{"compound": "TiSn2Se6", "space_group": "C2/m", "system": "-3.6% uniaxial strain along [010]", "method": "r2SCAN+D3(BJ)", "volume [Å³ per atom]": 24.7}
{"compound": "Ga2In2BN5", "space_group": "Imm2", "method": "HSE06", "remark": "without LO-TO splitting", "highest zone-center phonon [cm⁻¹]": 906}
{"compound": "rhombohedral GeTe", "system": "+0.5% uniaxial strain along [1-100]", "method": "LDA", "lowest optical phonon at the zone centre (negative if imaginary) [cm⁻¹]": 79.49}
{"compound": "ordered Na0.8Li0.2I", "space_group": "Immm", "method": "GW (G0W0@r2SCAN)", "calculated band gap [eV]": 5.96}
{"compound": "MgP2", "space_group": "I4122", "method": "HLE17", "hole mass (harmonic mean over directions) [m_e]": 0.513}
{"compound": "TiCr2CN2", "space_group": "P3m1", "method": "AM05", "density of states within about 0.2 eV of the Fermi level [states/eV per atom]": 0.560, "largest spin moment on one atom [μB]": 0.000}
{"compound": "Li2CrOBr5", "space_group": "Cm", "method": "PBEsol", "remark": "without LO-TO splitting", "highest zone-center phonon [cm⁻¹]": 1073}
{"compound": "ordered AlAs0.2Sb0.8", "space_group": "R3m", "system": "at 1.5 GPa", "method": "HSE06", "lattice constant a [Å]": 4.260, "lattice constant c [Å]": 52.23, "density [g/cm³]": 4.229, "mean distance to the nearest neighbour [Å]": 2.584, "shortest distance from As to its first shell of neighbours [Å]": 2.454, "longest distance from As to its first shell of neighbours [Å]": 2.556}
{"compound": "NbAs2", "space_group": "C2/m", "method": "PET-OMat-S (machine-learned potential)", "remark": "without LO-TO splitting", "highest zone-center phonon [cm⁻¹]": 264, "observed": "highest zone-centre phonon = 300 cm⁻¹ (monoclinic, single crystal, 10 K, polarized Raman scattering)"}
{"compound": "Pb5CdS5Se", "space_group": "P3m1", "method": "HSE06", "calculated smallest direct gap [eV]": 0.975}
{"compound": "PdZn3", "space_group": "Cmcm", "method": "SG4", "volume [Å³ per atom]": 13.8}
{"compound": "Re2CoSn3", "space_group": "Cmmm", "method": "HSEsol", "lowest optical phonon at the zone centre (negative if imaginary) [cm⁻¹]": -148.8}
{"compound": "Cu3In2Te2", "space_group": "R-3m", "method": "PBEsol", "remark": "without LO-TO splitting", "highest zone-center phonon [cm⁻¹]": 263}
{"compound": "ZnAs2", "space_group": "Pna21", "system": "on the lattice of ZnP2", "method": "HSEsol+SOC", "calculated band gap [eV]": 1.53, "observed": "unstrained ZnAs2 (P21/c): band gap = 0.92 eV"}
{"compound": "TiAlO3", "space_group": "R-3", "method": "PBEsol", "lowest optical phonon at the zone centre (negative if imaginary) [cm⁻¹]": 56.21}
{"compound": "orthorhombic BaNi2P4", "method": "r²SCAN", "density of states within about 0.2 eV of the Fermi level [states/eV per atom]": 0.294}